We ran DFT-r2SCAN on La6N5F in P3112 and found that its formation enthalpy is -1.84 eV/atom.

When Cu2KH3P2O8F2 in C2/m is calculated with DFT-r2SCAN, the G-modulus is 26 GPa and the modulus of elasticity in tension is 65 GPa.

We ran DFT-HSE06 on ordered K0.5Na0.5NbO3 in Amm2 and found that its computed minimum direct band gap is 3.86 eV.

We ran DFT-r2SCAN on Sc3Zr3Ni2 in Cm and found that its G-modulus is 33 GPa and its modulus of elasticity in tension is 87 GPa.

When cotunnite HfO2 in Pnma is calculated with DFT-r2SCAN, the volume is 9.9 Å³/atom. As measured, HfO2 (P21/c) has a volume of 11.53 Å³/atom (diffraction).

When K2Si2O5 in P21/c is calculated with DFT-r2SCAN, the degree of flatness of the equilibrium particle shape is 2.62, the dominant facet family's share of the equilibrium crystal shape (ECS) area is 58 %, the Wulff-shape surface energy Σγ_hkl A_hkl/ΣA_hkl is 0.51 J/m², the E_form (5 nm NP) is -2.657 eV/atom and the particle sphericity from the Wulff construction is 0.75.

We ran DFT-r2SCAN on Al4As6O21 in P-62c and found that its G-modulus is 15 GPa and its modulus of elasticity in tension is 41 GPa.

We ran DFT-r2SCAN on Cu4As7TeO24 in C2 and found that its G-modulus is 44 GPa and its modulus of elasticity in tension is 121 GPa.

We ran DFT-r2SCAN on intermetallic RhPd5 in P-3m1 and found that its volume is 14.8 Å³/atom.

We ran DFT-r2SCAN on CaYAlTiO6 in P-1 and found that its volume is 10.6 Å³/atom.

We ran DFT-HSE06 on the magnesium cadmium platinum oxide MgCdPtO4 in P1 and found that its computed minimum direct band gap is 2.68 eV and its computed energy gap including spin-orbit interaction is 2.61 eV.

We ran r2SCAN+rVV10 on the (01-18) surface of AlSbSi2As8Te6 in R3 (remark: may be polar) and found that its surface energy is 0.44 J/m².

When Ni8Al2Si in I4/mmm is calculated with DFT-r2SCAN, the formation enthalpy is -0.40 eV/atom.

We ran r2SCAN+rVV10 on the zinc beryllium selenide Zn4Be16Se19 in I-4 and found that its density ρ is 4.61 g/cc, its E_hull (compound itself excluded from the hull) is 37 meV per atom and its crystal binding energy relative to isolated atoms is 3.95 eV/atom.

We ran the study of adsorption in HSE06+D4 (starting from r2SCAN's structures) on ilmenite-type ZnGeO3(0001) in R-3 (remark: at this coverage) and found that its energy of adsorption of hydrogen from D4-corrected HSE06 is 1.33 eV.

When the terbium copper silicide TbCuSi in P63/mmc is calculated with DFT-r2SCAN (remark: 4f moments left out), the magnetic moment per atom is 0.00 μ_B/atom. When TbCuSi (AlB2 type, P6/mmm) is measured, the saturation moment per atom is 2.43 μB.